Crystal	Symmetry	System	lab value	Functional	Remark	Highest optical phonon frequency at Γ [cm⁻¹]
Hf3Mo	No. 71	cell parameters taken from Ti3Mo	-	HSE06 hybrid DFT	without LO-TO splitting	235
chalcopyrite CdGeAs2	-	P = 2 GPa	CdGeAs2 (I-42d) at ambient pressure: highest zone-centre phonon 273.7 cm⁻¹ (room-temperature micro-Raman)	PET-MAD-S 1.6+D3(BJ) (machine-learned potential)	without LO-TO splitting	277
YSc4AlN6	No. 164	-	-	PET-OMAD-S (machine-learned potential)	without LO-TO splitting	654
Sn2PbSi	P-6m2	-	-	r2SCAN meta-GGA	without LO-TO splitting	407